With rVV10, we obtain for CuC$_{2}$N$_{3}$ (#63) (remark: doubtful) a reciprocal of the direction-averaged inverse hole effective mass of 1.101 mₑ.
Calculations on SrAlSiO4F (C2/c) with PBEsol yield an electron effective mass m* of 0.43 mₑ.
Calculations on In$_{2}$Ga$_{2}$AsP$_{3}$ (#156) (lattice parameters set to In$_{2}$Al$_{2}$AsP$_{3}$ values) with r²SCAN yield a min. optical phonon freq. at Γ (imag. as negative) of 44.22 cm⁻¹.
With MACE-MPA-0+D3(BJ) (machine-learned potential), we obtain for orthorhombic CuGeO3 (Pmma) (-0.5% biaxial strain in the (001) plane) (remark: not the ground state; without LO-TO splitting) a highest phonon wavenumber at q = 0 (without LO–TO splitting) of 707 cm⁻¹. As measured, unstrained CuGeO3 (orthorhombic, Pmma) has a highest zone-centre phonon of 880 cm⁻¹ (powder, 300 K, FT-Raman spectroscopy).
With PET-OMat-S (machine-learned potential), we obtain for CrNb$_{2}$CN$_{2}$ (#71) ((010) biaxial strain, ε$_{∥}$ = +3%, ε$_{⊥}$ = 0) a maximum zone-centre vibrational frequency of the computational cell of 652.7 cm⁻¹, a strain energy per atom of 28.58 meV atom⁻¹ and an average in-plane normal stress (+ tensile, − compressive) of 12.63 GPa.
Calculations on AgCoZnGa (#216) with PBEsol+DMFT yield a maximum long-time d-shell magnetic moment in the paramagnetic phase of 0.543 μ_B, a highest instantaneous on-site magnetic moment of the d electrons of 1.434 μ_B and a quasiparticle mass enhancement factor m*/m$_{b}$ of 1.822.
With LDA, we obtain for ZrNbFe$_{2}$ (#123) (remark: doubtful: it includes the strain energy of another functional's geometry) a ΔE$_{f}$ of -0.15 eV atom⁻¹.
Calculations on ScPt2Cu (I4/mmm) with r²SCAN+SOC yield a N(E) within ~0.2 eV of E$_{F}$ of 0.306 states/eV per atom and a mean Fermi velocity ⟨v$_{F}$⟩ of 6.337 10⁵ m/s.
Calculations on 2H-SnS$_{2}$ (P = 1.5 GPa) with r²SCAN+D3(BJ) yield a (V − V$_{0}$)/V$_{0}$ of -4.470 %.
With HSE12s+SOC, we obtain for YAuNi (Imma) (on the lattice of YPtNi) a calculated bandgap energy of 0.00 eV.
Calculations on ZnTl$_{2}$SnP$_{4}$ (#121) with MACE-MPA-0 (machine-learned potential) (remark: without LO-TO splitting) yield a highest phonon wavenumber at q = 0 (without LO–TO splitting) of 297 cm⁻¹.
Calculations on Ni$_{2}$AuSn$_{2}$ (#156) (P = 9 GPa) with PBEsol+DMFT yield a calculated bandgap energy of 0.00 eV.
With r²SCAN+D3(BJ)-ATM, we obtain for CaAuO$_{2}$ (#12) a static ε$_{r}$ of 16.0.
Calculations on Pb$_{2}$ZnSSe$_{2}$ (#44) with r²SCAN+SOC yield a cell volume per atom of 28.1 Å³ per atom.
With SCAN, we obtain for NaMgAsO$_{4}$ (#82) (remark: doubtful: it includes the strain energy of another functional's geometry) a ΔE$_{f}$ of -2.14 eV atom⁻¹.
With PBEsol, we obtain for NiGe (#129) (biaxially strained by -4.5% in the (110) plane) a N(E) within ~0.2 eV of E$_{F}$ of 0.347 states/eV per atom, a mean Fermi velocity ⟨v$_{F}$⟩ of 5.411 10⁵ m/s, a strain energy per atom of 72.47 meV atom⁻¹ and an average in-plane normal stress (+ tensile, − compressive) of -22.42 GPa.